{"compound": "aluminum antimonide", "space_group": "Cmcm, #63", "system": "(110) slab, film 4.2 angstroms in thickness", "method": "DFT-LDA", "remark": "doubtful", "density of states within about 0.2 eV of the Fermi energy [states/eV per atom]": 0.158}
{"compound": "Sr2FeO3Cl", "space_group": "P4/nmm, #129", "system": "(100) slab, film 7.7 angstroms in thickness", "method": "GGA-PBEsol", "remark": "not the ground state; doubtful: differences from other cells or methods may come from unequal k-meshes, smearings or other settings", "max. atomic spin moment m_s [Bohr magnetons]": 3.310}
{"compound": "HgP4", "space_group": "P21/c, #14", "system": "(010) slab, film 7.8 angstroms in thickness", "method": "PBE0@PBE", "ionisation energy [eV]": 5.58}
{"compound": "tetragonal magnesium fluoride", "method": "GGA-PBE", "calculated VBM–CBM gap [eV]": 7.05, "measured": "optical gap = 11.8 eV (single crystal)"}
{"compound": "zinc-blende InAs", "space_group": "F-43m", "method": "r²SCAN", "mean atomic volume [A^3/atom]": 28.5, "measured": "volume = 27.79 Å³/atom (diffraction)"}
{"compound": "Al3PAs2", "space_group": "P3m1", "system": "Sn substituting for Al (next to 3 As and 1 P), 8.33% Sn", "method": "B3LYP", "calculated widest gap in the density of states around E_F [eV]": 1.702, "calculated E_gap (HOMO-LUMO) [eV]": 0.000}
{"compound": "R-niobium(V) oxide", "system": "(100) slab, film 19.4 angstroms in thickness", "method": "revPBE", "calculated direct gap E_g,dir [eV]": 1.747, "measured": "bulk Nb2O5 (orthorhombic T-phase, Pbam): band gap = 3.42 eV (powder, UV-vis spectroscopy)"}
{"compound": "W2Mo2Se7Te", "space_group": "P3m1", "method": "rev-vdW-DF2", "calculated widest gap in the density of states around E_F [eV]": 0.580, "calculated E_gap (HOMO-LUMO) [eV]": 0.580}